{"compound": "β-quartz SiO₂", "system": "+1.5% biaxial strain parallel to (10-10)", "method": "non-SCC DFTB (tight binding)", "cell volume per atom [Å³/atom]": 13, "experiment": "unstrained SiO2 (P6222): volume = 13.23 Å³/atom (diffraction)"}